orthorhombic BiSc5 [Cmmm] by r²SCAN => electronic DOS in a window of about ±0.2 eV centered on the Fermi energy 1.530 states/eV per atom
Cr3Ir [Pm-3n], +3% biaxial strain in the (001) plane, other dimensions held by r2SCAN+rVV10 => electronic DOS in a window of about ±0.2 eV centered on the Fermi energy 1.545 states/eV per atom, energy relative to the unstrained structure 44.36 meV atom⁻¹, direction-averaged in-plane stress σip (positive for tension) 17.98 GPa
tetragonal Cu2RuO5 [I4mm] by DFT-LDA => electronic DOS in a window of about ±0.2 eV centered on the Fermi energy 0.234 states/eV per atom
hexagonal aluminum diboride (AlB2) [P6/mmm], +1% uniaxial strain along [11-20] by GGA-PBEsol => electronic DOS in a window of about ±0.2 eV centered on the Fermi energy 0.124 states/eV per atom, energy relative to the unstrained structure 1.512 meV atom⁻¹, tension-positive uniaxial stress 5.498 GPa
trigonal PtSnTiSe6 [P3m1], +2% uniaxial strain along [1-100] by DFT-LDA => electronic DOS in a window of about ±0.2 eV centered on the Fermi energy 0.243 states/eV per atom, energy relative to the unstrained structure 2.870 meV atom⁻¹, tension-positive uniaxial stress 2.045 GPa
tetragonal Rh5V4Nb [P4/mmm] by GGA-PBEsol => electronic DOS in a window of about ±0.2 eV centered on the Fermi energy 1.055 states/eV per atom
L12 Fe3Ge, +2% uniaxial strain along [001] by r²SCAN => electronic DOS in a window of about ±0.2 eV centered on the Fermi energy 0.394 states/eV per atom, average band velocity magnitude at EF 5.327 10⁵ m/s, electron spin polarization in an energy window around EF 7.09 %, largest atomic spin magnetic moment 2.723 μ_B [lab value: unstrained Fe3Ge (Pm-3m): ordered moment 2.2 μB (for Fe, by magnetisation measurements)]
rhombohedral GaNiSi2O6 [R3] by TM => electronic DOS in a window of about ±0.2 eV centered on the Fermi energy 0.522 states/eV per atom, electron spin polarization in an energy window around EF -94.38 %, largest atomic spin magnetic moment 1.066 μ_B